1. CSi2N4 [P21/m], ε = +2% along [010], all other strain components zero: GFN1-xTB (tight binding) (remark: without LO-TO splitting) top zone-centre optical mode 1081 cm^-1
2. MnCuSSe, ultrathin sheet: GGA-PBEsol (remark: not the ground state) average nearest-neighbor distance ⟨d_NN⟩ 2.324 Å, vertical distance between the top and bottom atoms 2.705 Å, lattice parameter a 3.804 Å, b-axis lattice constant 3.924 Å, Cu-site bond length averaged over the 8 nearest neighbours 2.547 Å
3. V2H [C2/m], +2% biaxial strain in the (001) plane: PBE+rVV10L density of states N(E) averaged over approximately E_F ± 0.2 eV 0.680 states/eV per atom, avg. Fermi velocity v_F 3.526 10⁵ m/s
4. AsSbSTe2 [Cm]: GGA-PBEsol (remark: doubtful: the gap is so narrow that the bands may be inverted) harmonic average of the effective mass of holes over crystal directions 0.172 m0
5. alpha-quartz SiO2 [P3121], +1% biaxial strain in the (0001) plane: HSE06@PBE calculated E_g^dir 7.788 eV; vs experimental value: unstrained SiO2 (P42/mnm): optical gap 8.75 eV (single crystal, 290 K, optical absorption threshold)
6. delta-niobium nitride, at the lattice parameters of ZrN: DFT-LDA density of states N(E) averaged over approximately E_F ± 0.2 eV 0.515 states/eV per atom, avg. Fermi velocity v_F 7.915 10⁵ m/s, modulus of rigidity (Hill average) 98.41 GPa, polycrystalline Young's modulus (Hill) 254.0 GPa, elastic constant C11 408.4 GPa, elastic constant C12 98.70 GPa; vs experimental value: unstrained NbN (Fm-3m): shear modulus 165 GPa (Voigt average of elastic constants measured by neutron scattering), C11 608 GPa (295 K, neutron scattering), C12 134 GPa (295 K, neutron scattering); unstrained NbN (cubic, Fm-3m): Young's modulus 360 GPa (298 K)
7. ZrTaGe2 [P4/mmm]: MACE-MPA-0 (machine-learned potential) elastic constant C44 31.24 GPa, Poisson's ratio ν_H in the Hill approximation 0.300, longitudinal wave velocity of the polycrystalline aggregate 4.866 km s⁻¹, aggregate shear-wave velocity V_S 2.599 km s⁻¹, θ_D from elastic constants 324.5 K
8. In2AlP2As [Cm]: r2SCAN meta-GGA (remark: doubtful: it includes the strain energy of another functional's geometry) ΔE_f -0.5 eV per atom
9. GaBAsSb [R3m]: GGA-PBE aggregate shear-wave velocity V_S 3.184 km s⁻¹, θ_D from elastic constants 378.9 K
10. MgCdO2 [R-3m]: LAK (remark: doubtful: it includes the strain energy of another functional's geometry) ΔE_f -2.1 eV per atom
11. GeV3C3Sn [Pmm2]: r2SCAN meta-GGA density of states N(E) averaged over approximately E_F ± 0.2 eV 0.504 states/eV per atom
12. ZrPtSe4 [P2/m], +3.38% shear, axes [001] and [010]: r2SCAN+rVV10 strain energy 2.553 meV atom⁻¹, shear stress 1.032 GPa
13. GeSi2O6 [C222], uniaxially strained by +2% along [010]: GGA-PBE atomic volume 15 Å^3/atom
14. La2Mn2N3Cl3 [P-6m2], at the lattice parameters of In2Mn2N3Cl3: GGA-PBE average nearest-neighbor distance ⟨d_NN⟩ 2.180 Å, La-site bond length averaged over the 3 nearest neighbours 2.305 Å
15. HfZrV2O8 [Pm]: PET-OMat-S (machine-learned potential) lowest zone-center optical phonon frequency (negative if imaginary) 27.75 cm^-1
16. BaSrZrPbO6 [Pmmm], on the lattice of BaSrZrTiO6: GGA-PBE calculated E_g^dir 2.999 eV